Simulation summary

Boltzmann equation in r2SCAN+rVV10 run on yttrium copper antimonide (Y3Cu3Sb4) (I-43d, cubic), temperature: 300 finished: Tr(κL)/3 at 300 K from DFT (r2SCAN) and the Boltzmann transport equation = 2.82 W/m-K, minimum over directions of the lattice thermal conductivity κl at 300 K from r2SCAN Boltzmann transport = 2.82 W/m-K, max-to-min anisotropy ratio of the phonon thermal conductivity at 300 K from r²SCAN BTE calculations = 1.00, average phonon broadening relative to mode frequency at 300 K from the BTE with the r2SCAN functional = 0.93 %, fraction of the phonon thermal conductivity carried by interband tunneling at 300 K (r2SCAN BTE) = 8.36 %; vs measured: thermal conductivity 3.8 W/(m K) (300 K, less the electrons' part)
Boltzmann equation in r2SCAN run on AgIn3As2Se2 (P-4m2, tetragonal), temperature: 300 (remark: without scattering by electrons) finished: Tr(κL)/3 at 300 K from DFT (r2SCAN) and the Boltzmann transport equation = 2.13 W/m-K, minimum over directions of the lattice thermal conductivity κl at 300 K from r2SCAN Boltzmann transport = 1.20 W/m-K, max-to-min anisotropy ratio of the phonon thermal conductivity at 300 K from r²SCAN BTE calculations = 2.15
Boltzmann equation in r2SCAN run on lithium barium antimonide (LiBaSb) (P63/mmc, hexagonal), temperature: 300 finished: Tr(κL)/3 at 300 K from DFT (r2SCAN) and the Boltzmann transport equation = 3.52 W/m-K, minimum over directions of the lattice thermal conductivity κl at 300 K from r2SCAN Boltzmann transport = 3.16 W/m-K, max-to-min anisotropy ratio of the phonon thermal conductivity at 300 K from r²SCAN BTE calculations = 1.17, average phonon broadening relative to mode frequency at 300 K from the BTE with the r2SCAN functional = 0.83 %, fraction of the phonon thermal conductivity carried by interband tunneling at 300 K (r2SCAN BTE) = 1.21 %